DFT results

Within r²SCAN, cubic ZrV<sub>2</sub>O<sub>7</sub> [Pa-3, no. 205] (window: 700 1400) is found to have a Raman shift of the strongest line from 700 to 1400 cm⁻¹ of 795 cm-1, a differential Raman cross-section per unit volume of the most intense peak between 700 and 1400 cm⁻¹ of 933.3 10⁻⁹ per cm and steradian, a total Raman dS/dΩ (non-LO modes, 700–1400 cm⁻¹) of 1374.0 10⁻⁹ per cm and steradian, a fraction of the full spectrum's integrated Raman intensity due to the strongest line from 700 to 1400 cm⁻¹ of 52 % and a maximum zone-center phonon frequency without the nonanalytic correction of 1046 cm-1. In the lab, it shows a highest zone-centre phonon of 1023 cm⁻¹ (powder, 295 K, Raman).
Within r²SCAN, PbV2O7 [Pa-3] (window: 700 1400) is found to have a Raman shift of the strongest line from 700 to 1400 cm⁻¹ of 772 cm-1, a differential Raman cross-section per unit volume of the most intense peak between 700 and 1400 cm⁻¹ of 415.3 10⁻⁹ per cm and steradian, a total Raman dS/dΩ (non-LO modes, 700–1400 cm⁻¹) of 496.7 10⁻⁹ per cm and steradian, a fraction of the full spectrum's integrated Raman intensity due to the strongest line from 700 to 1400 cm⁻¹ of 25 % and a maximum zone-center phonon frequency without the nonanalytic correction of 1013 cm-1.
MoO<sub>2</sub>F<sub>2</sub> [R3c, no. 161] (window: 700 1400) was studied in r²SCAN (remark: with a line 84% as strong at 827 cm⁻¹), where its Raman shift of the strongest line from 700 to 1400 cm⁻¹ equals 886 cm-1.
Bi(IO<sub>3</sub>)(SeO<sub>3</sub>) [P2<sub>1</sub>/c, no. 14] (window: 700 1400) was studied in r2SCAN+rVV10, where its Raman shift of the strongest line from 700 to 1400 cm⁻¹ equals 775 cm-1, its differential Raman cross-section per unit volume of the most intense peak between 700 and 1400 cm⁻¹ equals 627.3 10⁻⁹ per cm and steradian, its total Raman dS/dΩ (non-LO modes, 700–1400 cm⁻¹) equals 1332.8 10⁻⁹ per cm and steradian, its fraction of the full spectrum's integrated Raman intensity due to the strongest line from 700 to 1400 cm⁻¹ equals 19 % and its maximum zone-center phonon frequency without the nonanalytic correction equals 832 cm-1.
MgMo2O7 [Pa-3] (window: 700 1400) was studied in r²SCAN, where its Raman shift of the strongest line from 700 to 1400 cm⁻¹ equals 1015 cm-1, its differential Raman cross-section per unit volume of the most intense peak between 700 and 1400 cm⁻¹ equals 223.1 10⁻⁹ per cm and steradian, its total Raman dS/dΩ (non-LO modes, 700–1400 cm⁻¹) equals 286.4 10⁻⁹ per cm and steradian, its fraction of the full spectrum's integrated Raman intensity due to the strongest line from 700 to 1400 cm⁻¹ equals 39 % and its maximum zone-center phonon frequency without the nonanalytic correction equals 1015 cm-1.
Within r2SCAN+rVV10, Bi(PO<sub>3</sub>F)(IO<sub>3</sub>) [P2<sub>1</sub>/c, no. 14] (window: 700 1400) is found to have a Raman shift of the strongest line from 700 to 1400 cm⁻¹ of 774 cm-1, a differential Raman cross-section per unit volume of the most intense peak between 700 and 1400 cm⁻¹ of 397.9 10⁻⁹ per cm and steradian, a total Raman dS/dΩ (non-LO modes, 700–1400 cm⁻¹) of 582.2 10⁻⁹ per cm and steradian, a fraction of the full spectrum's integrated Raman intensity due to the strongest line from 700 to 1400 cm⁻¹ of 12 % and a maximum zone-center phonon frequency without the nonanalytic correction of 1184 cm-1.